crystal	symmetry	case	method	volume [Å³/atom]	measured
triclinic MgZn3Si4As8	#1	-	PET-OMat-S (machine-learned potential)	22.8	-
trigonal MgCd3Hg2S6	#156	-	BEEF-vdW	26.4	-
tetragonal ordered Sc0.5In0.5N	#115	+1.5% [001] uniaxial strain	rSCAN	15.1	-
hexagonal Ca3As2P	#189	-	hybrid DFT (HSE06)	25.6	-
tetragonal Sc4Nb4Sn3Ge	#107	-	hybrid DFT (HSE06)	20.8	-
monoclinic ordered CdS0.25Se0.75	#6	-1.6% equibiaxial strain in (001)	PET-OMat-S (machine-learned potential)	28.5	-
InGa2P3	Cc	-	DFT (PBEsol)	21.7	-
tetragonal Ba2CuAl7	#115	-	revTPSS	22.4	-
orthorhombic YPd	#63	-	hybrid DFT (HSE06)	22.4	-
TiRhCu2	I4/mmm	-	DFT (PBEsol)	12.8	-
monoclinic MgAgAl4	#12	-	EAM (force field)	17.4	-
tetragonal BaGa2Sb	#99	-	r2SCAN+D3(BJ)	29.3	-
chalcopyrite CuGaSe2	I-42d	-	hybrid DFT (HSE06)	22.2	volume = 21.76 Å³/atom (293 K, diffraction)
tetragonal HfRuCoP2	#119	-	MS1	13.3	-
rock-salt ZrC	Fm-3m	-2% uniaxial strain along [111]	hybrid DFT (HSE06)	12.8	unstrained ZrC (Fm-3m): volume = 12.98 Å³/atom (298 K, diffraction)
rhombohedral Ga5N2P2As	#160	-	DFT (r2SCAN)	17.0	-
Sn3C3Pb2	R3m	-	DFT (r2SCAN)	22.0	-
tetragonal SrNiSn2Si	#107	-	hybrid DFT (HSE06)	21.8	-
monoclinic CuNbO3	#12	-1% equibiaxial strain in (001)	r2SCAN+rVV10+SOC	13.1	unstrained CuNbO3 (C2/m): volume = 13.54 Å³/atom (diffraction)
tetragonal Sr2MgZnN	#123	-	vdW-DF3-opt2	23.6	-
tetragonal CdZnSi2P4	#82	-	DFT (PBEsol)	19.8	-
CsCa4As3	P4/mmm	-	MS0	37.3	-
rhombohedral ordered Hg0.75Mg0.25Se	#160	-	r2SCAN+D3(BJ)-ATM	28.4	-
tetragonal MgCdSi2P4	#82	-	hybrid DFT (HSE06)	21.0	-
hexagonal TiTaCu2	#187	-	EAM (force field)	14.7	-
YIn4N5	I-4m2	-	hybrid DFT (HSE06)	16.0	-
Sr3CaO4	Pm-3m	-1% uniaxial strain along [001]	hybrid DFT (HSE06)	16.4	-
monoclinic Mg2Sn3PbAs4	#6	-	DFT (PBEsol)	24.2	-
orthorhombic Na2PtS2	#36	-	r2SCAN+SOC	20.0	-
tetragonal Ca2AuSb	#123	-	vdW-DF3-opt1	25.1	-
rhombohedral Ag4CaP2	#166	-	DFT (PBEsol)	18.0	-
tetragonal ordered In0.2Ga0.8Sb	#119	-	DFT (PBEsol)	29.7	-